Simulation summary

* BiMnSnO6 in P42nm, (210) surface, ending in O over O, O (out of BiMnSnO2) and BiMnSn, from the bulk band edges: hybrid DFT (HSE06) VBM depth below vacuum 6.76 eV
* SrY2O4 in Cmcm, interstitial H (H_i): hybrid DFT (HSE06) ε(1+/1-) − Ev 4.04 eV, Ec − ε(1+/1-) 0.66 eV
* SrV4O9 in P4/n: r2SCAN+U cell volume per atom 13.3 Å³/atom; vs observed: volume 13.19 Å³/atom (diffraction)
* FeIn3Ti2O10(100) slab in P2_1, terminated by O over O and 2 O: r2SCAN+U height of occupied surface states above the valence-band maximum (VBM) 0.26 eV, depth of empty surface states below the conduction band minimum 0.10 eV, average surface stress (fxx + fyy)/2 (positive in tension) 2.6 N/m
* ThCr2B6(011) slab in Immm, terminated by B over Th and, on the other side, terminated by CrB over B: DFT (r2SCAN) avg. surface energy γs 2.98 J/m^2, directionally averaged mean tensile surface stress f 1.2 N/m
* AgCuHgGeS4 in I-4, F-for-S substitution (FS), in the growth environment that most promotes this defect: r2SCAN with HSE06 band edges formation energy (EF = Eg/2) 0.66 eV
* Ca3CrN3(010) slab in Cmcm, terminated by Ca over Ca2N3: DFT (r2SCAN) (remark: The ionisation energy lies outside the usual range, so it may be wrong) surface energy γ 0.80 J/m^2
* CsFe3(SeO3)2F6(0001) slab in P-3m1, terminated by half a layer of Cs over 3 O, from the bulk band edges: r2SCAN+U VBM depth below vacuum 5.77 eV
* BaMg5As4 in P-3m1, Mg vacancy (VMg), 2d (1/3, 2/3, z) with z = 0.66: hybrid DFT (HSE06) (remark: further charges may be stable) ε(4+/2-) − Ev 0.05 eV, Ec − ε(4+/2-) 1.33 eV
* LaBiCu2O2Se2 in P4mm, Ni-for-Cu substitution (NiCu), in the growth environment that most promotes this defect: r2SCAN with HSE06 band edges E_f(q = +1, EF = E_VBM) -0.07 eV, E_f(q = 0, EF = E_VBM) 0.76 eV, E_f(q = -1, EF = E_VBM) 2.06 eV
* V2MoFe in Fm-3m, (111) surface, ending in Fe over V: DFT (r2SCAN) vacuum work function 4.16 eV
* rhombohedral LaAlO3, B diffusing interstitially, q = +3: DFT (r2SCAN) (0 0 1) in-plane migration barrier 1.64 eV, upper limit on E_mig for 3D diffusion 1.83 eV
* SnS2 in R-3m, Sn self-interstitial (Sn_i): hybrid DFT (HSE06) ε(4+/2+) − Ev 1.48 eV, Ec − ε(4+/2+) 0.78 eV
* ZrCuSiAs-type LaZnAsO, C-for-As substitution (CAs): r2SCAN with HSE06 band edges (remark: further charges may be stable) ε(0/1-) − Ev 0.29 eV, Ec − ε(0/1-) 1.02 eV
* ZnSn2O5 in Cmcm, Zn on Sn's site: r2SCAN with HSE06 band edges (remark: further charges may be stable) N_unpaired (q = 0) 0.00, N_unpaired (q = -1) 1, N_unpaired (q = -2) 0.00
* InP, Se-for-P substitution adjacent to interstitial H (Se_P–H_i): DFT (r2SCAN) metastable ε(2+/1+) − Ev 0.89 eV, metastable ε(1+/0) − Ev 0.21 eV